MgCO3·3H2O (P21/c): calculated and measured properties

Density: calculated: r2SCAN+rVV10 1.92 g/cm³ | expt.: 1.8 g/cm³; 1.85 g/cm³
Formation energy: calculated: r2SCAN+rVV10 -1.482 eV/atom | expt.: -1977.3 kJ/mol for MgCO3(H2O)3, or -1.4638 eV/atom (formation enthalpy, nesquehonite, 298 K)
Volume: calculated: r2SCAN+rVV10 8.53 Å³/atom | expt.: 8.95 Å³/atom (diffraction)